Simulation summary

formula & symmetry & system & theory & remark & calculated VBM–CBM gap [eV] & measured \\
\hline
one-dimensional long-period superstructure PdCu3 & P4/mmm & at 1.5 GPa & GGA-PBEsol & - & 0.00 & PdCu3 (Fm-3m) at ambient pressure: band gap = 0 eV (a metal, no gap) \\
BeTeO$_4$ & I-4, No. 82 & - & B3LYP & - & 4.68 & - \\
WTiMoS6 & - & sheet, -1% uniaxial strain in its plane, at right angles to a shortest lattice vector & PW91 & - & 0.35 & - \\
Hf3ZrSe8 & - & sheet & HSE03 & - & 1.08 & - \\
NiBe & Pm-3m & - & revPBE & - & 0.00 & - \\
cubic K$_2$SnBr$_6$ & - & under biaxial strain of -0.5% in the (110) plane & RPBE & - & 1.16 & - \\
SrTiO3 & Amm2 & +3% uniaxial strain along [001], other dimensions held & B3LYP & - & 4.07 & SrTiO3 (perovskite): band gap = 3.2 eV (n-type anode, band-gap light photon energy) \\
Sn$_2$Si$_3$C$_4$Ge & P3m1, No. 156 & under biaxial strain of -2.25% in the (0001) plane & LAK & - & 0.00 & - \\
Ta$_3$WC$_4$ & R-3m, No. 166 & 20 GPa & GGA-PBEsol & - & 0.00 & - \\
Mg$_3$CdO$_4$ & Pm-3m, No. 221 & - & HSE & doubtful: the step to a band edge, which was taken from another method's bands, may not hold here & 2.62 & - \\
FeCr$_2$O$_4$ & Fd-3m, No. 227 & under biaxial strain of +2% in the (001) plane & AM05 & - & 0.00 & unstrained FeCr2O4 (Fddd): band gap = 2.5 eV (single crystal, 10 K, optical conductivity onset from reflectivity) \\
SrCaZr2O6 & I-42m & -2% uniaxial strain along [001] & GGA-PBEsol & - & 3.84 & - \\
HoAgTe$_2$ & I4$_1$/amd, No. 141 & - & GGA-PBEsol & - & 0.00 & - \\
PbTiO3 & Amm2 & - & DFT-LDA & - & 1.78 & - \\
HfO$_2$ & Pca2$_1$, No. 29 & under biaxial strain of +1.5% in the (001) plane & GGA-PBEsol & - & 4.32 & unstrained HfO2 (P21/c): band gap = 5.9 eV \\
MgSc$_2$PbO$_6$ & P-6m2, No. 187 & - & HSEsol & - & 1.92 & - \\
GaAlN2 & P3m1 & on the lattice of InAlN2 & GW (G0W0@PBE) & - & 2.51 & - \\
NbTiN$_2$ & P4/mmm, No. 123 & under biaxial strain of +2% in the (100) plane & WC & - & 0.00 & - \\
NaLiNb2O6 & R3 & +1.2% biaxial strain in the (0001) plane & GGA-PBE & - & 3.14 & - \\
LaHg2 & P6/mmm & -3% biaxial strain in the (0001) plane & r²SCAN & - & 0.00 & - \\
WMoSTe$_3$ & P3m1, No. 156 & - & GW (G0W0@PBE) & - & 0.74 & - \\
Sn$_6$S$_5$Se & Amm2, No. 38 & - & HSE06@PBE & - & 0.53 & - \\
LiAg$_7$O$_4$ & C2/m, No. 12 & under biaxial strain of +3% in the (100) plane & PBE0@PBE & - & 1.86 & - \\
TaVMoC$_2$ & R3m, No. 160 & under uniaxial strain of +1.5% in the [1-100] direction & r²SCAN & - & 0.00 & - \\
MgZnSe$_2$ & P3m1, No. 156 & - & rSCAN & - & 2.29 & - \\
HfZrSe2Te2 & P-3m1 & +3% biaxial strain in the (0001) plane, other dimensions held & rSCAN & - & 0.00 & - \\
SnS$_2$ & - & 2D slab & HSE06@PBE & - & 2.36 & - \\
CdSn4S5 & I4/mmm & +1.5% biaxial strain in the (001) plane & vdW-DF-C09 & - & 0.00 & - \\
RbKS$_3$ & Cmc2$_1$, No. 36 & - & GGA-PBEsol & - & 1.31 & - \\
rutile GeO2 & P42/mnm & at 4.5 GPa & GW (G0W0@PBE) & - & 3.33 & GeO2 (rutile, P42/mnm) at ambient pressure: optical gap = 5.35 eV (direct-allowed transition) \\
SbFeO$_2$F$_2$ & C2/c, No. 15 & - & HSE & - & 2.27 & - \\
TaW$_3$S$_8$ & Cm, No. 8 & under biaxial strain of -1% in the (100) plane & GFN1-xTB (tight binding) & - & 0.00 & - \\